First-principles data

Task: estimate the vdW-DF3-opt1 result for Hg2Mg2S3Te (Cm) (remark: doubtful: it includes the strain energy of another functional's geometry).
Answer: formation enthalpy -0.73 eV per atom

Experiment gives unstrained ZnTe (F-43m) a band gap of 2.3 eV (300 K).
Task: estimate the DD-PBE0 result for zinc-blende ZnTe ([110]–[001] shear strain: +2.25%).
Answer: calculated direct gap E_g,dir 1.750 eV

Q: What does PET-MAD-S 1.6 (machine-learned potential) give for Mg2Y3 (P4/mmm) (remark: without LO-TO splitting)?
A: The ω_max(Γ) is 227 1/cm.

Q: What does DFT (r2SCAN) give for titanium(III) nitride (F-43m)?
A: The N(E) within ~0.4 eV of E_F is 0.407 states/eV per atom and the total energy with respect to the WC structure type is -32.47 meV per atom.

Q: What does DFT (r2SCAN) give for Ta8Nb3 intermetallic (C2/m) ((001) in-plane biaxial strain of -1%)?
A: The N(E) within ~0.4 eV of E_F is 1.282 states/eV per atom, the ΔE vs. the undeformed cell is 3.145 meV per atom and the avg. in-plane stress (+ = tension) is -2.689 GPa.

Task: estimate the HISS result for MoAu8 (I4/mmm).
Answer: calculated energy gap 0.00 eV

Task: estimate the DFT (r2SCAN) result for the hafnium titanium germanide Hf2Ti2Ge3 (C2/m).
Answer: mean bond length between the Ge site and its 6 nearest neighbours 2.688 angstrom

Q: What does DFT (r2SCAN) give for Sn7C3 (Cm)?
A: The mean first-shell distance at the Sn site is 2.679 angstrom.

Q: What does SCAN0 give for C4H10N4O2 (P2_1/c) ([010]–[001] shear strain: +3.6%)?
A: The calculated direct gap E_g,dir is 6.806 eV.

Task: estimate the PET-OMat-S (machine-learned potential) result for the sodium uranium oxide Na4UO5 (I4/m) (uniaxial strain ε = +0.75% along [001]).
Answer: atomic volume 13.7 A^3/atom

Task: estimate the PBEsol+SOC result for Fe3Ir intermetallic (P4/mmm).
Answer: net magnetic moment μ 2.17 μ_B/atom

Task: estimate the DFT (r2SCAN) result for the magnesium gold phosphide MgAuP (P6_3/mmc).
Answer: formation enthalpy -0.32 eV per atom

When V3Sn (Pm-3n) is measured, the volume is 14.99 Å³/atom (diffraction).
Task: estimate the DFT (r2SCAN) result for A15 V3Sn.
Answer: atomic volume 15.0 A^3/atom

Task: estimate the AM05 result for CsGeSbBr6 (P312).
Answer: calculated direct gap E_g,dir 2.719 eV

Measurements on unstrained GaAs (F-43m) find a volume of 22.59 Å³/atom (diffraction).
Task: estimate the HISS result for SC16 GaAs (Pa-3) (+2% uniaxial strain along [110]).
Answer: atomic volume 21.0 A^3/atom

Q: What does DFT (r2SCAN) give for HfScCu2Si2 (P21/m) (-1.2% biaxial strain in the (100) plane)?
A: The unit-cell edge length a is 6.529 angstrom, the b lattice parameter is 3.879 angstrom, the cell length c is 7.115 angstrom, the ρ is 7.496 g/cm³, the average distance from each atom to its closest neighbor is 2.477 angstrom and the minimum distance from Cu to its nearest neighbors is 2.339 angstrom.

Q: What does LAK give for Ba5Bi4 intermetallic (Cmce)?
A: The calculated energy gap is 0.24 eV.

Task: estimate the DFT (PBEsol) result for RaAs2O6 (P-31m).
Answer: conduction-band effective mass 0.40 m_0

Task: estimate the hybrid DFT (HSE06) result for Mg2AlSbN4 (Pmn2_1) (uniaxial strain ε = +0.75% along [001]).
Answer: longest Mg–neighbour distance in the first coordination sphere 2.116 angstrom and average transverse strain -0.166 %

Q: What does PET-OMat-S (machine-learned potential) give for the strontium nickel phosphide SrNiP6 (C2/m)?
A: The lowest optical phonon frequency at Γ (imaginary shown as negative) is 59.39 1/cm.

Q: What does DFT-LDA give for In3Ga3PSb5 (Pmm2) ((001) biaxial strain, ε_∥ = -3.6%, ε_⊥ = 0)?
A: The calculated energy gap is 0.00 eV.

Task: estimate the MS0 result for ZnHgSSe (P2/m).
Answer: formation enthalpy -0.13 eV per atom

Task: estimate the DFT (r2SCAN) result for the lanthanum erbium silver silicide LaErAg2Si2 (P-3m1).
Answer: formation enthalpy -0.61 eV per atom

Q: What does LDA+SOC give for the platinum silicide PtSi2 (Pnnm)?
A: The calculated energy gap is 0.00 eV.